{"compound": "beta-NaFeO2-type magnesium silicon nitride", "system": "+0.8% uniaxial strain parallel to [001]", "method": "HSE06", "lattice constant a [Å]": 5.260, "lattice constant b [Å]": 6.427, "lattice constant c [Å]": 5.018, "density [g/cm³]": 3.149, "mean distance to the nearest neighbour [Å]": 1.821, "shortest distance from N to its first shell of neighbours [Å]": 1.732, "measured": "MgSiN2 (Pna21): a = 5.272, b = 6.473, c = 4.986 Å (300 K, time-of-flight neutron powder diffraction, on the paper's own axes); unstrained MgSiN2 (Pna21): density 3.14 g/cm³ (ceramic, 300 K)"}
{"compound": "C18H4F4N4S4", "space_group": "P-1, #2", "system": "at p = 4.5 GPa", "method": "HSE06+D3", "lattice constant a [Å]": 4.079, "lattice constant b [Å]": 6.149, "lattice constant c [Å]": 14.46, "density [g/cm³]": 2.283, "mean distance to the nearest neighbour [Å]": 1.314, "shortest distance from H to its first shell of neighbours [Å]": 1.074, "measured": "C18H4F4N4S4 (P-1): a = 3.855, b = 6.64, c = 16.61 Å (single crystal, single-crystal X-ray diffraction, on the paper's own axes)"}
{"compound": "Pd2Se3", "space_group": "R-3m, #166", "system": "at p = 1 GPa", "method": "r2SCAN+rVV10", "lattice constant a [Å]": 3.698, "lattice constant c [Å]": 23.72, "density [g/cm³]": 7.977, "mean distance to the nearest neighbour [Å]": 2.522, "shortest distance from Pd to its first shell of neighbours [Å]": 2.485, "longest distance from Pd to its first shell of neighbours [Å]": 2.668}
{"compound": "PdSn4", "space_group": "Ccce, #68", "system": "(001)-plane biaxial strain: +2%", "method": "r2SCAN", "lattice constant a [Å]": 6.612, "lattice constant b [Å]": 11.90, "lattice constant c [Å]": 6.223, "density [g/cm³]": 7.884, "mean distance to the nearest neighbour [Å]": 2.816, "shortest distance from Sn to its first shell of neighbours [Å]": 2.816, "measured": "PdSn4 (Ccce): a = 6.442, b = 11.445, c = 6.389 Å (diffraction, on the paper's own axes)"}
{"compound": "Fe4NiPt5", "space_group": "P4/mmm, #123", "method": "r2SCAN", "lattice constant a [Å]": 2.727, "lattice constant c [Å]": 18.50, "density [g/cm³]": 15.18, "mean distance to the nearest neighbour [Å]": 2.668, "shortest distance from Pt to its first shell of neighbours [Å]": 2.642, "longest distance from Pt to its first shell of neighbours [Å]": 2.727}
{"compound": "B3W2", "space_group": "Imm2, #44", "method": "r2SCAN", "lattice constant a [Å]": 3.037, "lattice constant b [Å]": 3.084, "lattice constant c [Å]": 10.38, "density [g/cm³]": 13.67, "mean distance to the nearest neighbour [Å]": 1.986, "shortest distance from W to its first shell of neighbours [Å]": 2.253}
{"compound": "LaLu2O7Ta", "space_group": "Cmcm, #63", "system": "(001)-plane biaxial strain: +1.5%", "method": "r2SCAN", "lattice constant a [Å]": 7.593, "lattice constant b [Å]": 10.63, "lattice constant c [Å]": 7.461, "density [g/cm³]": 8.626, "mean distance to the nearest neighbour [Å]": 2.099, "shortest distance from Ta to its first shell of neighbours [Å]": 1.991}
{"compound": "ZrNi2In5", "space_group": "I4/mmm", "system": "+1.5% biaxial strain in the (001) plane", "method": "r2SCAN", "lattice constant a [Å]": 4.407, "lattice constant c [Å]": 15.68, "density [g/cm³]": 8.538, "mean distance to the nearest neighbour [Å]": 2.743, "shortest distance from In to its first shell of neighbours [Å]": 2.619, "longest distance from In to its first shell of neighbours [Å]": 3.213}